{"formula": "Rh₂Pd₃", "sg": "R3̄m", "case": "(0001) face, 11.1 Å thick layer", "xc": "r2SCAN+D3(BJ)", "electronic density of states near the Fermi level (within about 0.2 eV) [states/eV per atom]": 2.254}
{"formula": "Hf2ZrC2N", "sg": "P3m1", "case": "Mo substituting for Hf (next to 3 C and 3 N), 1 in 8", "xc": "BEEF-vdW", "substitution energy E_sub [eV]": 2.87}
{"formula": "rhombohedral BaBiO₃", "case": "(112̄0) face, 9.3 Å thick layer", "xc": "r2SCAN+rVV10", "E_vac − E_VBM [eV]": 5.25}
{"formula": "SnSiTe₃", "sg": "P1̄", "case": "As-for-Te substitution (site 2 of 3), 1/18 substitution", "xc": "PET-MAD-S 1.6 (machine-learned potential)", "substitution energy E_sub [eV]": 1.06}
{"formula": "Co₃Cu", "sg": "R3̄m", "xc": "PBEsol", "computed energy gap [eV]": 0.00}
{"formula": "M-YTaO₄", "sg": "C2/c", "case": "Ca-for-Ta substitution, 1/4 substitution", "xc": "r2SCAN", "computed maximum bandgap in the neighbourhood of the Fermi energy [eV]": 3.265, "computed ε(lowest unoccupied) − ε(highest occupied) [eV]": 0.000, "lab value": "undoped YTaO4 (C2/c): optical gap 5.0 eV (single crystal, absorption edge from Tauc plots of polarized transmittance)"}
{"formula": "CaCu₂O₃", "sg": "Pmmn", "case": "In-for-Ca substitution, 1/8 substitution", "xc": "HISS", "electronic density of states near the Fermi level (within about 0.4 eV) [states/eV per atom]": 0.208}
{"formula": "WMo3S4Te4", "sg": "Pmm2", "case": "neutral Te vacancy (next to 2 Mo and 1 W), 24-atom cell, from the pure elements", "xc": "MACE-MPA-0 (machine-learned potential)", "remark": "doubtful: it includes the strain energy of another functional's geometry", "defect formation enthalpy ΔH_f [eV]": 1.98}
{"formula": "Sr₂PdLiAs₂", "sg": "Amm2", "xc": "PET-OMat-S (machine-learned potential)", "atomic volume [A^3/atom]": 24.1}
{"formula": "CuTa₂O₆", "sg": "Imm2", "case": "Au-for-Cu substitution, 1/4 substitution", "xc": "r2SCAN", "maximum spin magnetic moment on a single atom [μ_B]": 0.649}
{"formula": "LaNiGeN", "sg": "P4/nmm", "xc": "HSE06", "electronic density of states near the Fermi level (within about 0.4 eV) [states/eV per atom]": 0.344}
{"formula": "Au₄MgIn₇", "sg": "Immm", "case": "near configuration", "xc": "TM", "remark": "doubtful: it includes the strain energy of another functional's geometry", "pair interaction energy (negative = attractive) [eV]": 0.113}